LiGaNCl [R3m]; PBE+D3(BJ); density ρ: 3.973 g/cc; average nearest-neighbor distance ⟨d_NN⟩: 2.125 angstrom; length of lattice vector a: 3.225 angstrom; unit-cell edge length c: 17.55 angstrom; average of the 3 shortest interatomic distances from the Ga site: 1.933 angstrom
PtPdSi [F-43m], uniaxial [001] strain of +3%; PBE; density ρ: 11.59 g/cc; average nearest-neighbor distance ⟨d_NN⟩: 2.485 angstrom; shortest Pd–neighbor distance in the first coordination shell: 2.485 angstrom; maximum distance from Pd to its first-shell neighbors: 2.485 angstrom; ⟨ε_⊥⟩: -1.513 %
double perovskite MgPb2TeO6 [Fm-3m], ε_biax = -0.75% in the (001) plane; r2SCAN; density ρ: 8.714 g/cc; average nearest-neighbor distance ⟨d_NN⟩: 2.108 angstrom; shortest Te–neighbor distance in the first coordination shell: 1.914 angstrom; maximum distance from Te to its first-shell neighbors: 1.925 angstrom; ε_zz (z normal to the (001) plane): 0.655 %
TiVCu3Pb3 [P4mm]; PBEsol; density ρ: 10.55 g/cc; average nearest-neighbor distance ⟨d_NN⟩: 2.707 angstrom; length of lattice vector a: 4.426 angstrom; unit-cell edge length c: 7.316 angstrom; average of the 13 shortest interatomic distances from the Pb site: 3.089 angstrom
bcc Au; PBE; density ρ: 17.88 g/cc; average nearest-neighbor distance ⟨d_NN⟩: 2.875 angstrom; length of lattice vector a: 3.320 angstrom; shortest interatomic distance involving Au: 2.875 angstrom; vs experiment: Au (Fm-3m): density = 19.32 g/cm³ (cast)
Ca2CeWS6 [P4/mmm]; PBEsol; density ρ: 4.076 g/cc; average nearest-neighbor distance ⟨d_NN⟩: 2.582 angstrom; length of lattice vector a: 4.957 angstrom; unit-cell edge length c: 9.889 angstrom; average of the 12 shortest interatomic distances from the Ca site: 3.511 angstrom
Sn5GePb4 [Imm2]; LDA; density ρ: 7.185 g/cc; average nearest-neighbor distance ⟨d_NN⟩: 2.785 angstrom; length of lattice vector a: 4.608 angstrom; unit-cell parameter b: 23.02 angstrom; unit-cell edge length c: 6.514 angstrom; average of the 4 shortest interatomic distances from the Pb site: 2.841 angstrom
InAlBi2 [P3m1]; PBEsol; density ρ: 6.662 g/cc; average nearest-neighbor distance ⟨d_NN⟩: 2.794 angstrom; length of lattice vector a: 4.608 angstrom; unit-cell edge length c: 7.588 angstrom; average of the 4 shortest interatomic distances from the Al site: 2.783 angstrom
Sc2InGaO6 [R3], R3 order with 23% unlike pairs; PBE; density ρ: 5.210 g/cc; average nearest-neighbor distance ⟨d_NN⟩: 2.041 angstrom; length of lattice vector a: 5.345 angstrom; unit-cell edge length c: 28.64 angstrom
T-La2CuO4 [I4/mmm]; PBEsol; density ρ: 7.301 g/cc; average nearest-neighbor distance ⟨d_NN⟩: 2.123 angstrom; length of lattice vector a: 3.757 angstrom; unit-cell edge length c: 13.06 angstrom; average of the 4 shortest interatomic distances from the Cu site: 1.878 angstrom; vs experiment: a = 3.77, c = 13.25 Å (K2NiF4 type); La2CuO4 (Cmce): density = 7.03 g/cm³ (single crystal, annealed in N2)
Ni3Ag3Sn2 [Pmm2]; PBEsol; density ρ: 10.03 g/cc; average nearest-neighbor distance ⟨d_NN⟩: 2.664 angstrom; length of lattice vector a: 4.418 angstrom; unit-cell parameter b: 5.616 angstrom; unit-cell edge length c: 4.920 angstrom; average of the 12 shortest interatomic distances from the Ag site: 2.805 angstrom
A15 V3Si; r2SCAN; density ρ: 5.870 g/cc; average nearest-neighbor distance ⟨d_NN⟩: 2.408 angstrom; length of lattice vector a: 4.678 angstrom; average of the 12 shortest interatomic distances from the Si site: 2.615 angstrom; vs experiment: density = 5.76 g/cm³ (A15, calculated from X-ray cell), a = 4.712 Å
WCo2Cu [P3m1]; PBEsol; density ρ: 12.37 g/cc; average nearest-neighbor distance ⟨d_NN⟩: 2.480 angstrom; length of lattice vector a: 2.620 angstrom; unit-cell edge length c: 8.246 angstrom; average of the 12 shortest interatomic distances from the W site: 2.635 angstrom
CaMnSO2 [P4/mmm]; LDA; density ρ: 4.155 g/cc; average nearest-neighbor distance ⟨d_NN⟩: 2.098 angstrom; length of lattice vector a: 3.704 angstrom; unit-cell edge length c: 4.634 angstrom; average of the 12 shortest interatomic distances from the Ca site: 2.850 angstrom
cotunnite-type SnCl2; PBEsol; density ρ: 4.153 g/cc; average nearest-neighbor distance ⟨d_NN⟩: 2.699 angstrom; length of lattice vector a: 7.647 angstrom; unit-cell parameter b: 4.311 angstrom; unit-cell edge length c: 9.198 angstrom; average of the 7 shortest interatomic distances from the Sn site: 2.928 angstrom; vs experiment: density = 3.95 g/cm³ (orthorhombic, 298 K), a = 7.793, b = 4.43, c = 9.207 Å (diffraction, on the paper's own axes)
W2Re2Se7Te [P3m1]; PBE+D3(BJ); density ρ: 9.731 g/cc; average nearest-neighbor distance ⟨d_NN⟩: 2.542 angstrom; length of lattice vector a: 3.325 angstrom; unit-cell edge length c: 25.32 angstrom; average of the 6 shortest interatomic distances from the Re site: 2.515 angstrom